* Si3Ge2Sn in Imm2, (010) surface, 6.0 Å film, hydrogen-capped: PBE calculated band gap 1.1 eV
* zinc blende SiGe: HSE06 calculated band gap 1.2 eV; vs measured: Si0.5Ge0.5 (alloy, amorphous): optical gap 1.45 eV (film, hydrogenated a-Si,Ge:H, about 50 at.% Ge, glow discharge, Tauc plot)
* quartz-type germanium dioxide: PBE+D3(BJ) calculated band gap 3.3 eV; vs measured: band gap 6.6 eV (hexagonal, quartz type)
* Bi2Br3I3 in Cm: PBE+D3(BJ) calculated band gap 2.3 eV
* zinc blende cadmium oxide, (110) face, 7.2 Å thick layer: PBE calculated band gap 0.6 eV; vs measured: bulk CdO (Fm-3m): optical gap 2.5 eV
* Pb2Si3Ge5 in C2: PBEsol calculated band gap 0.0 eV
* zirconium titanate in P2/c, (001) face, 7.7 Å thick layer: PBE calculated band gap 2.5 eV; vs measured: bulk ZrTiO4 (alloy, Pbcn): band gap 3.65 eV (diffuse reflectance at room temperature)
* epsilon-SnAg3, (100) face, 4.8 Å thick layer: vdW-DF-C09 calculated band gap 0.0 eV; vs measured: bulk SnAg3 (Pmmn): band gap 0 eV (a metal, no gap)
* CaCu5-type Cu5Sr: r2SCAN calculated band gap 0.0 eV
* Ti3SnO8 in R-3: PBEsol calculated band gap 1.7 eV
* Al3As2Sb in Imm2: HSE06@PBE (remark: doubtful: the step to a band edge, which was taken from another method's bands, may not hold here) calculated band gap 1.8 eV
* GeSiO4 in Cmmm, (010) face, 12.3 Å thick layer: HSE06@PBE calculated band gap 4.2 eV
* 3C-silicon carbide, (110) face, H-passivated thin film, t = 6.2 Å: PBEsol calculated band gap 2.3 eV; vs measured: bulk SiC (3C, F-43m): band gap 2.36 eV (300 K)
* Ba2PCl in R-3m: HSE06@PBE calculated band gap 1.9 eV
* TiSiC2 in P3m1: HSE03 calculated band gap 1.5 eV
* TeSe in P4/mmm: LDA calculated band gap 0.0 eV; vs measured: Se0.5Te0.5 (alloy, P3121): optical gap 0.75 eV (approximate, nominal composition, optical absorption)
* Si3GeSn2 in Imm2, (100) face, H-passivated thin film, t = 6.2 Å: HSE06 calculated band gap 1.7 eV
* Au2Ag3Pd3In2 in Pm: LAK calculated band gap 0.0 eV
* rutile TiO2 in P42/mnm, (110) surface, 6.4 Å film: PW91 calculated band gap 2.4 eV; vs measured: bulk TiO2 (rutile, P42/mnm): band gap 3.0 eV (bulk)
* GaAlN2, (11-20) film, about 8 Å thick: HSE06@PBE calculated band gap 3.4 eV
* Mo3S4Se2 in Cm, free-standing 2D crystal, number of layers: 1: PBE+D3(BJ) calculated band gap 1.7 eV
* alpha-Zr in P63/mmc, (0001) surface, 10.2 Å film: optB88-vdW calculated band gap 0.0 eV; vs measured: bulk Zr (P63/mmc): band gap 0 eV (a metal, no gap)
* tin dioxide in P6_3mc, free-standing 2D crystal, number of layers: 1: HSE06@PBE calculated band gap 4.4 eV; vs measured: SnO2 (phase not stated): band gap 3.5 eV (approximate value, undoped n-type)
* TeSe5 in C2: rVV10 calculated band gap 0.4 eV
* HZO in Cmmm: rev-vdW-DF2 calculated band gap 3.5 eV
* Cd3Zn2Te5 in Imm2: PBEsol calculated band gap 0.7 eV; vs measured: Zn0.40Cd0.60Te (alloy, F-43m): band gap 1.84 eV (film, 4.5 K, exciton photoluminescence plus binding energy)
* ZnMgSe2 in P3m1, (11-20) face, 8.3 Å thick layer: HSE06@PBE calculated band gap 3.3 eV
* AlAg in P4/mmm: LAK calculated band gap 0.0 eV
* GaYSe3 in P3m1, free-standing 2D crystal, number of layers: 1: LDA calculated band gap 0.0 eV
* SnSiC2 in R3m: HSE06 calculated band gap 1.7 eV
* VLiCs2S4 in Fddd, (100) face, 7.3 Å thick layer: HSEsol (remark: doubtful: the gap is so narrow that the bands may be crossed or inverted) calculated band gap 0.1 eV
* SnHfSiGeO8 in Cmm2: r2SCAN calculated band gap 2.9 eV